{"compound": "Y₂InS₄", "space_group": "Fd3̄m", "method": "r²SCAN", "cell volume per atom [A^3/atom]": 26.0}
{"compound": "Na₁₄Bi₅", "space_group": "I4/m", "method": "r²SCAN", "cell volume per atom [A^3/atom]": 28.6}
{"compound": "sodium sulphide", "space_group": "Pmm2", "method": "r²SCAN", "density [g/cc]": 1.87, "cohesive energy [eV atom⁻¹]": 2.91, "measured": "Na2S (C1, Fm-3m): density 1.856 g/cm³; Na2S (Fm-3m): cohesive energy 204.7 kcal/mol (experimental atomization energy per formula unit)"}
{"compound": "LaCdSi", "space_group": "P6̄m2", "method": "r²SCAN", "cell volume per atom [A^3/atom]": 25.2}
{"compound": "Cs2InGaF6", "space_group": "Fm-3m", "method": "HSE", "calculated band gap [eV]": 4.83}
{"compound": "Li₃B₂C₆", "space_group": "P6/mmm", "method": "GGA-PBE", "net magnetization [μB per atom]": 0.00}
{"compound": "CsLa₂GaO₅", "space_group": "I4/mcm", "method": "HSE", "heat of formation [eV atom⁻¹]": -2.66}
{"compound": "Li₄Fe₂Zr₂O₉", "space_group": "Cmmm", "system": "compare: mixture", "method": "DFT-LDA", "volume V calculated within the local density approximation (LDA) [A^3/atom]": 10.46, "energy of formation ΔEf (DFT-LDA) [eV atom⁻¹]": -2.530, "maximum local magnetic moment (LDA) [Bohr magnetons]": 3.35}
{"compound": "Eu₃O₂(OH)₂", "space_group": "R3̄m", "method": "GGA-PBE", "net magnetization [μB per atom]": 2.33}
{"compound": "FrCaI₃", "space_group": "Pnma", "method": "HSE", "calculated Eg^dir [eV]": 4.94}
{"compound": "Cu3Co4O12", "space_group": "Im-3", "method": "GGA-PBE", "heat of formation [eV atom⁻¹]": -0.69}
{"compound": "YRu₂", "space_group": "Fd3̄m", "system": "no spin", "method": "r²SCAN", "calculated band gap [eV]": 0.00, "measured": "YRu2 (C14, P63/mmc): band gap 0 eV (a metal, no gap)"}
{"compound": "ordered Cs₀.₇₅K₀.₂₅Cl", "space_group": "P4/mmm", "method": "r2SCAN+rVV10", "cell volume per atom [A^3/atom]": 35.1}
{"compound": "germania", "space_group": "Cmmm", "method": "HSE", "net magnetization [μB per atom]": 0.00}
{"compound": "KNb(AsO₄)₂", "space_group": "R3̄", "method": "r2SCAN+rVV10", "density [g/cc]": 3.91, "energy relative to competing phases [meV per atom]": 28, "cohesive energy [eV atom⁻¹]": 4.99}
{"compound": "CsBi₂CuS₄", "space_group": "P3̄m1", "method": "HSE", "calculated Eg^dir [eV]": 2.56}
{"compound": "Rb2Pt3Se4", "space_group": "Fmmm", "method": "HSE", "calculated Eg^dir [eV]": 2.13}
{"compound": "KBeSb", "space_group": "P6̄m2", "method": "r²SCAN", "density [g/cc]": 3.38}
{"compound": "ThPt₂Cu", "space_group": "Pnma", "method": "r²SCAN", "net magnetization [μB per atom]": 0.00}
{"compound": "NbTeSe", "space_group": "Pmma", "method": "r2SCAN+D4", "heat of formation [eV atom⁻¹]": -0.77}
{"compound": "tricobalt tellurate", "space_group": "R3", "method": "r2SCAN+U", "cell volume per atom [A^3/atom]": 10.8, "measured": "Co3TeO6 (C2/c): volume 11.28 Å³/atom (292 K, diffraction)"}
{"compound": "PbTiGeO₅", "space_group": "Fmmm", "method": "r²SCAN", "density [g/cc]": 5.61, "energy relative to competing phases [meV per atom]": 71, "cohesive energy [eV atom⁻¹]": 5.41}
{"compound": "YMn2AsN", "space_group": "Cmcm", "method": "r²SCAN", "cell volume per atom [A^3/atom]": 15.0}
{"compound": "CoGe(BO₃)₂", "space_group": "R3̄", "system": "double counting: following, kelvin: 1200", "method": "PBEsol+DMFT at 1200 K, paramagnetic", "band gap of the paramagnetic state from DMFT [eV]": 3.5, "largest screened local moment along one axis from paramagnetic DMFT [Bohr magnetons]": 2.9, "maximum root-mean-square z component of the instantaneous local moment in DMFT [Bohr magnetons]": 2.92}
{"compound": "MoRuAs₂", "space_group": "Pmn2₁", "method": "r²SCAN", "density [g/cc]": 9.20, "energy relative to competing phases [meV per atom]": 151, "cohesive energy [eV atom⁻¹]": 4.62, "DOS at the Fermi level [per eV per atom]": 0.82}
{"compound": "Rb2NiF6", "space_group": "Fm-3m", "method": "r2SCAN+rVV10", "calculated Eg^dir [eV]": 2.57}
{"compound": "scheelite-type sodium bismuth tungstate", "space_group": "I4̄", "method": "r²SCAN", "net magnetization [μB per atom]": 0.00}
{"compound": "NbNi₂Be₂", "space_group": "I4/mmm", "method": "r²SCAN", "cell volume per atom [A^3/atom]": 10.8}
{"compound": "Sr2Bi2O2Se3", "space_group": "C2/m", "method": "r2SCAN+rVV10", "net magnetization [μB per atom]": 0.00}
{"compound": "Ca2MnOsO6", "space_group": "P21/c", "method": "r²SCAN", "density [g/cc]": 6.26, "energy relative to competing phases [meV per atom]": 20, "cohesive energy [eV atom⁻¹]": 5.58, "DOS at the Fermi level [per eV per atom]": 0.11}
{"compound": "Cs₂FeVO₅", "space_group": "Ima2", "method": "r2SCAN+U", "cell volume per atom [A^3/atom]": 20.2}
{"compound": "TeOF₂", "space_group": "P4₁", "method": "DD-r2SCANH with spin-orbit coupling", "calculated band gap [eV]": 7.22}